First-principles data

Crystal; Symmetry; experiment; Functional; Volume [Å³ per atom]
CdHg4Se3Te2; Imm2; -; r2SCAN meta-GGA; 31.8
monoclinic ZrSi; C2/c; ZrSi (Cmcm): volume = 17.49 Å³/atom (diffraction); PET-OMAD-S (machine-learned potential); 17.3
orthorhombic Sc6Ir5Pt; Cmmm; -; r2SCAN+SOC; 16.7
monoclinic Cs2Tl3Br5; C2/m; -; PET-MAD-S 1.6+D3(BJ) (machine-learned potential); 40.7